Crystal	Symmetry	Functional	ΔH$_{f}$ [eV/atom]	experiment
NaTl-type LiIn	-	r²SCAN	-0.36	-
BeAl$_{2}$SiN$_{4}$	#7	r2SCAN+rVV10	-1.55	-
Ag$_{2}$SnTe$_{2}$Se	#36	r2SCAN+rVV10	-0.15	-
SmAlGe	#109	r²SCAN	-0.76	-
B2 HfRh	-	r²SCAN	-0.89	formation enthalpy -191.6 kJ/mol (experimental value quoted from Topor and Kleppa)
Ge$_{3}$Sb$_{2}$O$_{9}$	#176	HSE06+D3	-1.57	-
stannite copper magnesium tin selenide	-	r2SCANh	-0.67	-
BiSbTe3	Pnma	HSE06+D3	-0.15	-